crystal; space group; system; theory; remark; result; experimental value
Ag4 O5 Te1; P-1, triclinic; +1% isotropic strain within the (010) plane; GGA-PBEsol; -; "strain energy per atom 0.489 meV/atom; average in-plane stress (tensile positive) 0.756 GPa"; -
FeGeSSe; Pmc21; -; GGA-PBEsol; not the ground state; net magnetic moment μ 0.90 μ_B/atom; -
B1 LaP; -; +2.4% isotropic strain within the (001) plane; PET-OMat-S (machine-learned potential); -; softest optical mode frequency at q = 0 (negative if unstable) 101.7 cm^-1; -
Ba3 Hf2 O9 Zr1; P4/mmm, tetragonal; uniaxially strained by +3% along [001]; revPBE; doubtful; hole effective mass m_h* harmonically averaged over directions 1.221 m0; -
Co1 Mn1; C2/m, monoclinic; -; GGA-PBE; -; "mass density 8.293 g/cc; nearest-neighbor distance averaged over all atoms 2.444 Å; unit cell dimension a 9.065 Å; lattice parameter b 2.800 Å; cell length c 8.080 Å; conventional-cell β 117.2 degrees"; -
Mo4 Nb1 Ti1; P2/m, monoclinic; under an applied pressure of 3 GPa; GGA-PBEsol; -; density of states within about 0.2 eV of the Fermi energy 0.742 states/eV per atom; -
Ge1 Hf1 Mg2 O6; R3, rhombohedral; -; SevenNet-0+D3(BJ) (machine-learned potential); -; "single-crystal elastic constant C44 71.12 GPa; ν_VRH 0.286; speed of sound (longitudinal, polycrystalline) 6.429 km/s; transverse elastic wave velocity in the polycrystal 3.522 km/s; elastic Debye temperature θ_D 531.2 K"; -
Hf1 Ni6 Zr1; P-6m2, hexagonal; uniaxially strained by +3% along [11-20]; GGA-PBE; -; "density of states within about 0.2 eV of the Fermi energy 0.268 states/eV per atom; strain energy per atom 6.842 meV/atom"; -
Ge7 Si6 Sn1; R3, rhombohedral; +1.6% biaxial strain parallel to (0001), zero out-of-plane strain; GFN1-xTB (tight binding); -; calculated minimum direct energy gap 0.988 eV; -
Mg3Hf2O7; Cmc21; +4.5% biaxial strain in the (001) plane, other dimensions held; r²SCAN; -; average electron effective mass 0.40 m0; -
Br6 Cs1 Na1 Pb2; P4/mmm, tetragonal; -; WC; -; average electron effective mass 0.21 m0; -
La3 O6 Y1; P3m1, trigonal; -; AM05; -; hole effective mass m_h* harmonically averaged over directions 2.119 m0; -
BaTeSe; Fmmm; +0.5% biaxial strain in the (010) plane; vdW-DF; -; "strain energy per atom 0.457 meV/atom; average in-plane stress (tensile positive) 0.379 GPa"; -
Co2 Mo1; Fd-3m, cubic; -; PET-OMat-S (machine-learned potential); without LO-TO splitting; ω_max(Γ) 394 cm^-1; -
Ca2 O6 Si1 Ti1; P4/mmm, tetragonal; uniaxially strained by +1% along [110]; LDA; -; calculated bandgap 1.68 eV; -
tungstenite (WS2); P6_3/mmc, hexagonal; uniaxially strained by -0.75% along [11-20]; r2SCAN+D3(BJ); -; calculated bandgap 1.12 eV; unstrained WS2 (2H, P63/mmc): band gap 1.3 eV (indirect)
stannite-type Cu2ZnSnSe4; -; +0.5% isotropic strain within the (100) plane; HSEsol; doubtful: it includes the strain energy of another functional's geometry; strain energy per atom 2.185 meV/atom; -
wurtzite MgS; P63mc; -; GGA-PBE; without LO-TO splitting; ω_max(Γ) 328 cm^-1; MgS (Fm-3m): highest zone-centre phonon 240 cm⁻¹ (infrared spectroscopy)
wurtzite AlP; P63mc; +1% biaxial strain in the (0001) plane; revPBE+D3(BJ); -; atomic volume 20.2 A^3/atom; -
Hf3 O8 Sn1; Pm-3m, cubic; -; PBE+U; -; average electron effective mass 0.28 m0; -
HfSeO; -; sheet, +2% biaxial strain in its plane; HSE06@PBE; -; calculated minimum direct energy gap 2.856 eV; -
Cd2 S1 Te1; P3m1, trigonal; P3m1-ordered, unlike-pair fraction 38%; r²SCAN; -; "mass density 5.299 g/cc; nearest-neighbor distance averaged over all atoms 2.634 Å; unit cell dimension a 4.397 Å; cell length c 28.78 Å"; -
C7 Ge1 Si8; Pm, monoclinic; uniaxially strained by -1.2% along [001]; r²SCAN; -; atomic volume 11.3 A^3/atom; -
Al8 Lu1 Mn4; I4/mmm, tetragonal; under an applied pressure of 2 GPa; MACE-MPA-0 (machine-learned potential); -; atomic volume 14.5 A^3/atom; -
Hg1 Mg1 S3 Zn1; P3m1, trigonal; -0.8% isotropic strain within the (0001) plane; GGA-PBEsol; -; "strain energy per atom 1.012 meV/atom; average in-plane stress (tensile positive) -0.835 GPa"; -
Ge3 O8 Si1; C2, monoclinic; -; GGA-PBEsol; -; average electron effective mass 0.50 m0; -
Mo1 Si4 Ta2 Ti1; Pmm2, orthorhombic; -; GGA-PBEsol; -; formation energy per atom -0.39 eV atom⁻¹; -
C2 Ge2 Hf1 Si3; Amm2, orthorhombic; under an applied pressure of 10 GPa; LDA; -; calculated bandgap 0.00 eV; -
TiVO4; Cmmm; -2% uniaxial strain along [010]; GGA-PBE; -; net magnetic moment μ 0.17 μ_B/atom; -
Ge4S7Se; R3m; -; PET-OMAD-S (machine-learned potential); without LO-TO splitting; ω_max(Γ) 351 cm^-1; -
LiNa2CuTe2; P-6m2; -; AM05; -; atomic volume 24.3 A^3/atom; -
Cl3 Cs1 Tl1; Pm-3m, cubic; -; PBE+D3(BJ); -; atomic volume 33.7 A^3/atom; -